DFT results

crystal	symmetry	method	result	observed
tetragonal La4GeBi2	I-42d, #122	r2SCAN+rVV10	atomic volume 32.5 Å3/atom	-
tetragonal Y2Rh5GaB2	P4/mbm, #127	r2SCAN	ΔE_f -0.87 eV/atom	-
Y2Pd4ZnGe3	P-4m2	r2SCAN	CIELAB lightness 78; CIE a* -1; yellowness (b*) 13; C* value in CIELAB color space 13	-
Gd(OH)2I	P21/m	r2SCAN+rVV10	⟨μ_spin(Gd)⟩ including induced moments 7 Bohr magnetons	-
Rb2AgCl2F2	I4/mmm	r2SCAN	absorptive part of the interband relative permittivity at 0.5 eV 2.3; absorptive part of the interband relative permittivity at 0.75 eV 2.8; absorptive part of the interband relative permittivity at 1 eV 1.4; absorptive part of the interband relative permittivity at 1.25 eV 0.57; absorptive part of the interband relative permittivity at 1.5 eV 0.46; absorptive part of the interband relative permittivity at 2 eV 1.1	-
tetragonal LaGdZn2As2O2	P4mm, #99	r2SCAN	hull distance 6 meV per atom; E_coh 4.83 eV/atom; mass density 6.90 g/cc	-
CaYCuZn	P4mm	r2SCAN	absorptive part of the interband relative permittivity at 0.5 eV 104; absorptive part of the interband relative permittivity at 0.75 eV 41; absorptive part of the interband relative permittivity at 1 eV 28; absorptive part of the interband relative permittivity at 1.25 eV 19; absorptive part of the interband relative permittivity at 1.5 eV 11; absorptive part of the interband relative permittivity at 2 eV 6.2	-
monoclinic vanadium(III) metaphosphate (VP3O9)	Cc, #9	r2SCAN+U	G-modulus 45.8 GPa; Young's modulus 109 GPa; lateral contraction ratio ν 0.19; mass density 2.95 g/cc; bulk modulus 56.6 GPa; universal elastic anisotropy index 0.25	-
tetragonal Mg4Zr	I4/mmm, #139	r2SCAN	mean Mg Bader volume 18.0 Å³; mean Zr Bader volume 39.3 Å³	-
Ca3NBr3	P21/m	r2SCAN+rVV10	principal EFG component V_zz at the N site -0.56 ×10²¹ V/m²; N quadrupolar asymmetry parameter η_Q 0.26; magnitude of the N quadrupole coupling constant 0.275 MHz; highest pure quadrupole resonance frequency of nitrogen 0.224 MHz	-
monoclinic CdIrBr6	C2/m, #12	HSE06	calculated energy band gap 1.11 eV	-
C24H32O5	P1	r2SCAN+rVV10	hole effective mass at 12° from the normal to the bc plane 11 m0; hole effective mass along a direction 8° from [011] 35 m0	-
orthorhombic TaRhSi	Pnma, #62	r2SCAN	worst-axis ρ_0λ 62.2 ×10⁻¹⁶ Ω m²	-
monoclinic CaMg4S5	C2/m, #12	r2SCAN	single-crystal elastic constant C46 0.5 GPa	-
trigonal ordered TiSb0.5As0.25P0.25	P-3m1, #164	r2SCAN	occupation n_3d per Ti atom 3.0; centre of gravity of the occupied Ti 3d states with respect to the Fermi energy -2.20 eV; occupation n_5s per Sb atom 1.6; centre of gravity of the occupied Sb 5s states with respect to the Fermi energy -9.75 eV; occupation n_5p per Sb atom 3.7; centre of gravity of the occupied Sb 5p states with respect to the Fermi energy -3.06 eV	-
orthorhombic C5H5NO5S	P212121, #19	r2SCAN+rVV10	occupation n_2p per N atom 3.5; nitrogen 2p band centre (filled states only, valence band top at zero) -3.40 eV; occupation n_3p per S atom 1.3; sulfur 3p band centre (filled states only, valence band top at zero) -6.45 eV	-
aplowite CoSO4·4H2O	-	r2SCAN+U+rVV10	atomic volume 8.5 Å3/atom	volume = 8.87 Å³/atom (diffraction)
CsNaTlSb	R3m	r2SCAN+rVV10 shifted to the HSE06 gap	RI at 589 nm (polarization ⊥ c) 4.59; refractive index at 589 nm for light polarized along c 3.13	-
orthorhombic YScPtGa	Amm2, #38	r2SCAN	CIELAB lightness 78; CIE a* 0.00; yellowness (b*) 13; C* value in CIELAB color space 13	-
rhombohedral Sc3HfRh4	R-3m, #166	r2SCAN	⟨q_Bader⟩(Sc) 1.58 e; ⟨q_Bader⟩(Hf) 1.64 e; ⟨q_Bader⟩(Rh) -1.60 e	-
tetragonal La5IrS4	I4/m, #87	r2SCAN+rVV10	absorptive part of the interband relative permittivity at 3 eV 8.9; absorptive part of the interband relative permittivity at 5 eV 6.2	-
rhombohedral AgGeCl3	R3c, #161	r2SCAN+rVV10	calculated E_g^dir 3.45 eV	-
trigonal BaNpTaO6	P-31c, #163	r2SCAN	magnetic moment at the Np site 1.81 Bohr magnetons; magnetic moment at the O site -0.03 Bohr magnetons	-
orthorhombic TiNiGe	Pnma, #62	r2SCAN	absorption cross section per unit volume of a small sphere in water from 400 to 700 nm 15 μm²/μm³; absorption cross section per unit volume of a small sphere in water from 700 to 1350 nm 4.2 μm²/μm³	-
orthorhombic Y2Fe3B6	Cmmm, #65	r2SCAN	mean Y Bader volume 12.9 Å³; mean Fe Bader volume 11.3 Å³; mean B Bader volume 9.8 Å³	-
MnCr2Se4	C2/m	r2SCAN	energy separation to the next valence band of the same spin 0.21 eV	-
LaHfIr2Zn	I-4m2	r2SCAN	occupation n_5d per La atom 2.1; centre of gravity of the occupied La 5d states with respect to the Fermi energy -2.88 eV; occupation n_4f per La atom 0.2; centre of gravity of the occupied La 4f states with respect to the Fermi energy -2.18 eV; occupation n_5d per Hf atom 3.0; centre of gravity of the occupied Hf 5d states with respect to the Fermi energy -2.74 eV	-
monoclinic W2CoP3	C2/m, #12	r2SCAN	single-crystal elastic constant C44 120 GPa; single-crystal elastic constant C55 84.5 GPa; single-crystal elastic constant C66 155 GPa; single-crystal elastic constant C15 51.4 GPa; single-crystal elastic constant C25 5.4 GPa; single-crystal elastic constant C35 -7.7 GPa	-
triclinic ZnInGaTe2Se2	P1, #1	r2SCAN+rVV10	bandgap pressure coefficient α_P 75.4 meV/GPa; calculated volume deformation potential of the band gap a_V -2.75 eV; calculated rate of change of the minimum vertical gap with the natural logarithm of volume -2.75 eV; bulk modulus 36.4 GPa	-
tetragonal La2PdPt3Zn4	P-4m2, #115	r2SCAN	mean La Bader volume 21.4 Å³; mean Pd Bader volume 19.6 Å³; mean Pt Bader volume 24.9 Å³; mean Zn Bader volume 13.7 Å³	-
monoclinic Ti3Ta2NbC6	C2/m, #12	r2SCAN	single-crystal elastic constant C46 19.7 GPa	-
tetragonal ordered Hf0.5Ti0.5Rh3	P4/mmm, #123	r2SCAN	shortest Rh–Rh bond length 2.67 angstrom; Ti–Rh nearest-neighbor distance 2.70 angstrom; Hf–Rh nearest-neighbor distance 2.74 angstrom	-